{"compound": "CaAsH", "space_group": "P21/m", "system": "on the lattice of SrAsH", "method": "PBEsol0+SOC", "remark": "without LO-TO splitting", "ω_max(Γ) [cm⁻¹]": 2003}
{"compound": "MgCoGe", "space_group": "P4/nmm", "system": "+0.75% biaxial strain in the (001) plane", "method": "DFT-HSE06", "DOS within ~0.2 eV of E_F [states/eV per atom]": 0.306, "E_strained − E_unstrained [meV per atom]": 1.191, "mean in-plane stress σ_∥ (positive = tensile) [GPa]": 1.640}
{"compound": "Cd4HgSSe4", "space_group": "R3m, rhombohedral", "method": "optB88-vdW", "V/N [Å^3/atom]": 29}
{"compound": "ZrTi2S5Se", "space_group": "Cm", "method": "DFT-HSE06", "remark": "doubtful", "m_e* [m0]": 0.63}
{"compound": "AgCu2Ga", "space_group": "P-6m2", "method": "DFT-PBEsol", "remark": "without LO-TO splitting", "ω_max(Γ) [cm⁻¹]": 236}
{"compound": "La3As2Sb", "space_group": "P-3m1", "method": "HSEsol", "V/N [Å^3/atom]": 30}
{"compound": "Br5MoNa2O", "space_group": "I4mm, tetragonal", "method": "DFT-PBEsol", "remark": "not the ground state", "net spin moment [μ_B/atom]": 0.1}
{"compound": "Sr2ScNbO6", "space_group": "C2/m", "system": "+3.6% shear strain between [001] and [010]", "method": "DFT-r2SCAN", "E_strained − E_unstrained [meV per atom]": 2.347, "shearing stress (τ) [GPa]": 1.949}
{"compound": "Hg4S3Se", "space_group": "I4/mmm", "method": "DFT-PBEsol", "V/N [Å^3/atom]": 21}
{"compound": "AuIn2Ir", "space_group": "Fm-3m, cubic", "method": "DFT-r2SCAN", "V/N [Å^3/atom]": 18}
{"compound": "Ir3V", "space_group": "Pm-3m, cubic", "method": "DFT-r2SCAN", "calculated density [g/cc]": 18.85, "average nearest-neighbour interatomic distance [Å]": 2.694, "unit-cell parameter a [Å]": 3.809, "mean distance d_avg of the 12 nearest atoms from the V site [Å]": 2.694, "experiment": "a = 3.81 Å (diffraction)"}
{"compound": "Rh4CuAl5", "space_group": "P-6m2", "method": "optB86b-vdW", "formation enthalpy [eV/atom]": -0.6}
{"compound": "In3O6Sc", "space_group": "R3, rhombohedral", "method": "DFT-HSE06", "theoretical E_g^dir [eV]": 3.812}
{"compound": "AuCaSb", "space_group": "P63mc, hexagonal", "method": "PET-OMAD-S (machine-learned potential)", "formation enthalpy [eV/atom]": -0.8}
{"compound": "NiTa3", "space_group": "P4/mmm, tetragonal", "method": "DFT-HSE06", "Debye temperature from elastic constants [K]": 250.7}
{"compound": "GaNiSc", "space_group": "P63/mmc, hexagonal", "method": "DFT-r2SCAN", "V/N [Å^3/atom]": 16}
{"compound": "BaHg2", "space_group": "Imma, orthorhombic", "method": "DFT-PBEsol", "DOS within ~0.2 eV of E_F [states/eV per atom]": 0.602}
{"compound": "PdSnY2", "space_group": "Amm2, orthorhombic", "method": "MACE-MPA-0 (machine-learned potential)", "compression modulus [GPa]": 61}
{"compound": "zirconium trialuminide", "space_group": "P4/mmm, tetragonal", "method": "r²SCAN-L", "formation enthalpy [eV/atom]": -0.1, "experiment": "Al3Zr (D023 tetragonal (tI16), I4/mmm): formation enthalpy = -206.4 kJ/mol, or -0.5348 eV/atom (298 K, solution calorimetry in liquid Al)"}
{"compound": "Ag2CdSiTe4", "space_group": "I-42m", "method": "r²SCAN+SOC", "theoretical band gap [eV]": 0.5}
{"compound": "CsKS", "space_group": "F-43m", "method": "DFT-PBEsol", "m_e* [m0]": 0.35}
{"compound": "CaBi2O4", "space_group": "R-3m", "method": "vdW-DF3-opt2", "V/N [Å^3/atom]": 18}
{"compound": "vanadyl arsenate", "space_group": "P4/nmm, tetragonal", "method": "HSE06+D3", "remark": "doubtful: two programs disagree under rVV10", "average nearest-neighbour interatomic distance [Å]": 1.650, "c lattice constant [Å]": 4.410}
{"compound": "Ag4Cl5Na", "space_group": "I4/mmm, tetragonal", "system": "-0.75% uniaxial strain along [001]", "method": "PET-MAD-S 1.6+D3(BJ) (machine-learned potential)", "V/N [Å^3/atom]": 21}